Simulation summary

When Ca3Mg (space group P-6m2) is calculated with r2SCAN, the mean atomic volume is 38.4 Å3/atom.

When monoclinic CuAgCdSnS2Te2 (space group C2, No. 5) is calculated with rev-vdW-DF2, the mean atomic volume is 28.0 Å3/atom.

When orthorhombic PdPt5Ag2 (space group Immm, No. 71) (+0.8% axial strain in the [001] direction) is calculated with rMS-RPBEl, the mean atomic volume is 15.4 Å3/atom.

When L1₁-ordered PtCu ((11-20) plane strained biaxially by +3%) is calculated with PET-OMAD-S (machine-learned potential), the mean atomic volume is 13.9 Å3/atom.

When tetragonal RbBe4As3 (space group P4/mmm, No. 123) is calculated with PET-MAD-S 1.6 (machine-learned potential), the mean atomic volume is 17.9 Å3/atom.

We ran r2SCAN on cubic strontium gallate (space group Fd-3m, No. 227) and found that its mean atomic volume is 12.6 Å3/atom. Measurements on SrGa2O4 (P21/c) find a volume of 14.42 Å³/atom (diffraction).

When tetragonal LaTi2Zn (space group P4/mmm, No. 123) is calculated with r2SCAN+D3(BJ)-ATM, the mean atomic volume is 19.7 Å3/atom.

When cubic Cr6AlGaN2 (space group Fm-3m, No. 225) is calculated with PBEsol, the mean atomic volume is 10.8 Å3/atom.

We ran PET-MAD-S 1.6 (machine-learned potential) on CsCl-type iron monosilicide ((111) plane strained biaxially by +1%) and found that its mean atomic volume is 10.2 Å3/atom.

When cubic Pt4Al7Sn (space group P-43m, No. 215) is calculated with r2SCAN-L, the mean atomic volume is 17.9 Å3/atom.

When trigonal Cd3HgSe3Te (space group P3m1, No. 156) is calculated with r2SCAN, the mean atomic volume is 30.5 Å3/atom.

When ilmenite MnIrO3 is calculated with r2SCAN (remark: not the ground state), the mean atomic volume is 10.8 Å3/atom.